Compound; Symmetry; Case; observed; Functional; Remark; Result
WTiS2Se2; -; free-standing 2D crystal; -; r²SCAN; doubtful; WF 6.01 eV
Sn8ZnPt; #21; -; -; PET-OMat-S (machine-learned potential); -; bulk modulus 46 GPa
FeMnAs; #189; -; FeMnAs (tetragonal, P4/nmm): ordered moment 3.6 μB (for Mn, 290 K); r²SCAN; -; largest atomic spin magnetic moment 3.422 Bohr magnetons
CdAu2Pt2Ge; #187; at 1.5 GPa; -; GGA-PBE; -; "cell parameter a 4.609 Å; cell parameter along the c axis 5.610 Å; mass per unit volume 15.59 g/cm3; average nearest-neighbor distance 2.708 Å; minimum distance from Cd to its nearest neighbors 2.661 Å; longest Cd–neighbour distance in the first coordination sphere 3.007 Å"
Ti2PbBaO6; #25; -; -; PBE0; -; calculated Eg^dir 4.702 eV
Li4Ni3WO8; R-3m; -; -; PBE+U; -; largest atomic spin magnetic moment 1.760 Bohr magnetons
arsenolamprite (arsenic); -; -; a = 3.64, b = 11.09, c = 4.46 Å (orthorhombic black-phosphorus type, X-ray diffraction, on the paper's own axes), density 5.577 g/cm³ (arsenolamprite, calculated from X-ray cell); PBE+D3(BJ); -; "cell parameter a 3.750 Å; lattice constant b 10.83 Å; cell parameter along the c axis 4.272 Å; mass per unit volume 5.738 g/cm3; average nearest-neighbor distance 2.490 Å; d_min(As–any atom) 2.490 Å"
Ti2PbSrO6; #123; +0.75% biaxial strain in the (001) plane; -; GGA-PBEsol; without LO-TO splitting; highest-frequency Γ mode without LO–TO splitting 734 1/cm